ZnCdGe4O10 (Amm2), biaxially strained by -0.8% in the (001) plane
functional: DFT (PBEsol)
energy relative to the unstrained cell: 0.928 meV/atom
mean in-plane stress, positive in tension: -1.496 GPa

NbInS4 (Cmmm), under 4 GPa
functional: rSCAN
calculated band gap: 0.00 eV

In3P2As (I-4m2), biaxially strained by +1.6% in the (100) plane
functional: r2SCAN meta-GGA
hole mass (harmonic mean over directions): 0.096 m_e
energy relative to the unstrained cell: 5.359 meV/atom
mean in-plane stress, positive in tension: 1.986 GPa

TiZrHfPb3O9 (P3m1), biaxially strained by +1% in the (0001) plane
functional: r2SCAN meta-GGA
remark: doubtful
mean electron mass: 1.71 electron masses

SnGe3 (P3m1), +2.4% uniaxial strain along [0001]
functional: DFT (PBEsol)
mean transverse strain: -0.419 %

rutile GeO2 (P42/mnm), -3% biaxial strain in the (001) plane
functional: SevenNet-0 (machine-learned potential)
volume: 9.4 Å³ per atom
expt.: unstrained GeO2 (P42/mnm): volume 9.21 Å³/atom (diffraction)

TaTiC (Imma), biaxially strained by +2.25% in the (001) plane
functional: DFT (PBEsol)
volume: 13.2 Å³ per atom

PdPtSi2 (Pmc21), [001] axis strained by +2%, remaining dimensions unchanged
functional: DFT (PBEsol)
density of states within about 0.2 eV of the Fermi level: 0.245 states/eV per atom
energy relative to the unstrained cell: 4.800 meV/atom
uniaxial stress, positive in tension: 5.288 GPa

GeZrO3 (I4/m), under 0.5 GPa
functional: DFT (PBE)
volume: 16.6 Å³ per atom

indium oxide (Pbcn)
functional: LDA (VWN)
calculated smallest direct gap: 0.669 eV
expt.: In2O3 (Ia-3): band gap 2.6 eV

MgAlCH (P4/mmm), [110] axis strained uniaxially by -1.5%
functional: r2SCAN meta-GGA
volume: 9.7 Å³ per atom

Al2SbBr (Cm)
functional: PBE+D3
mean electron mass: 0.49 electron masses

NbTa5 (Pmm2)
functional: PET-OMAD-S (machine-learned potential)
volume: 18.0 Å³ per atom

NbPSe (Immm), [010] axis strained uniaxially by +3%
functional: DFT (PBEsol)
longest distance from P to its first shell of neighbours: 2.575 Å
mean transverse strain: -0.778 %

ZnCdCl4, two-dimensional crystal
functional: DFT (PBEsol)
mean distance to the nearest neighbour: 2.484 Å
height between the outermost atoms: 2.838 Å
lattice constant a: 3.648 Å
lattice constant b: 6.381 Å
mean distance from the Cd site to its 6 nearest neighbours: 2.605 Å

AuScSbCl (R3m), at 1.5 GPa
functional: DFT (PBE)
lattice constant a: 4.444 Å
lattice constant c: 18.16 Å
density: 6.400 g/cm³
mean distance to the nearest neighbour: 2.729 Å